First-principles data

## Pb2ZnSSe2 (P-3m1)
PET-OMat-S (machine-learned potential) results
V/N: 25.2 A^3/atom

## ordered Ga0.5Al0.5P (R3m), biaxial ε∥ = +0.75%, (0001) plane
PBEsol results
E_strained − E_unstrained: 1.319 meV per atom
mean in-plane stress (negative in compression): 1.399 GPa

## Ti3Cu4Sn2 (P-62m)
PBEsol results
DOS within ~0.2 eV of EF: 0.572 states/eV per atom
G_Hill: 60.43 GPa
E_VRH: 157.3 GPa
elastic stiffness c11: 204.8 GPa
elastic stiffness c12: 95.16 GPa
elastic stiffness c13: 100.0 GPa

## MoGaO3 (P21/m)
r2SCAN+rVV10 results
remark: not the ground state
ΔHf: -1.79 eV/atom

## CsBi2F7 (Cmmm), +1.5% uniaxial strain along [001], other dimensions held
r²SCAN results
remark: without LO-TO splitting
highest optical phonon frequency at Γ: 450 1/cm

## Ir, biaxial ε∥ = -0.8%, (111) plane
HSE06 results
calculated band gap: 0.00 eV
lab value: unstrained Ir (Fm-3m): band gap = 0 eV (a metal, no gap)

## S4Te3Y4 (C2/m), +1.2% shear, axes [100] and [010]
HSE06 results
calculated band gap: 2.16 eV

## TiAl3-type Pt3V
r2SCAN+D3(BJ) results
magnetic moment per atom: 0.25 Bohr magnetons per atom
lab value: saturation moment per atom = 0.025 μB (4.2 K, high-field magnetization to 150 kOe)

## Al4CoPt2 (R-3m), biaxial ε∥ = +1.2%, (0001) plane
AM05 results
DOS within ~0.2 eV of EF: 0.194 states/eV per atom
E_strained − E_unstrained: 4.154 meV per atom
mean in-plane stress (negative in compression): 3.861 GPa

## Ca2IrPtZn (Cm)
optPBE-vdW results
V/N: 21.1 A^3/atom

## Rh3Ti (Pm-3m)
HSE06 results
DOS within ~0.2 eV of EF: 0.595 states/eV per atom
average electron speed at the Fermi level: 5.616 10⁵ m/s

## Pd2PtSi2 (P4/mbm)
PBEsol results
DOS within ~0.2 eV of EF: 0.168 states/eV per atom
G_Hill: 43.20 GPa
E_VRH: 120.9 GPa
elastic stiffness c11: 272.7 GPa
elastic stiffness c12: 167.4 GPa
elastic stiffness c13: 187.5 GPa

## ordered Sc0.5In0.5N (P4/nmm)
LDA results
G_Hill: 130.2 GPa
E_VRH: 323.9 GPa
elastic stiffness c11: 400.9 GPa
elastic stiffness c12: 92.46 GPa
elastic stiffness c13: 140.0 GPa

## Ba2PdGa (R3m)
r²SCAN results
V/N: 39.2 A^3/atom

## O3RaZr (Pm-3m)
r²SCAN results
theoretical density: 7.928 g/cm3
nearest-neighbor distance averaged over all atoms: 2.298 Å
unit-cell edge length a: 4.245 Å
avg. NN distance at the Zr site (6 neighbors): 2.123 Å

## Ca2O7Ta2 (C2/m)
r²SCAN results
ΔHf: -3.27 eV/atom

## Ag6BaMg4Sr (P6/mmm), biaxial ε∥ = +4.5%, (10-10) plane
HISS results
calculated band gap: 0.00 eV

## Al2Ga3N4P (Cm)
HISS results
electron effective mass: 0.26 m_e

## Hg3S2Se (Cmc21)
SevenNet-l3i5 (machine-learned potential) results
lowest zone-center optical phonon frequency (negative if imaginary): 21.04 1/cm

## B-O5V2, biaxial ε∥ = +1.5%, (010) plane
r²SCAN results
unit-cell edge length a: 12.03 Å
b: 4.594 Å
length of lattice vector c: 5.423 Å
theoretical density: 4.152 g/cm3
nearest-neighbor distance averaged over all atoms: 1.689 Å
distance from oxygen to the closest atom in its first coordination shell: 1.628 Å
lab value: O5V2 (C2/c): a = 11.964, b = 4.699, c = 5.325 Å (powder, on the paper's own axes); unstrained O5V2 (shcherbinaite, Pmmn): density = 3.36 g/cm³ (synthetic)

## Ca6SnS8 (Fm-3m)
SCAN results
electron effective mass: 0.36 m_e

## AlAsIn2P2 (P3m1)
GFN1-xTB (tight binding) results
elastic stiffness c44: 18.56 GPa
polycrystalline Poisson's ratio ν (Hill average): 0.348
empirical Vickers hardness estimate: 3.261 GPa
aggregate compressional wave velocity VP: 4.574 km/s
polycrystalline transverse sound velocity: 2.205 km/s
θD from elastic constants: 254.0 K

## ordered W0.5Mo0.5O2 (Cmmm)
HSE06 results
DOS within ~0.2 eV of EF: 0.245 states/eV per atom

## Ca3SnTe4 (I-42m)
LDA results
V/N: 41.9 A^3/atom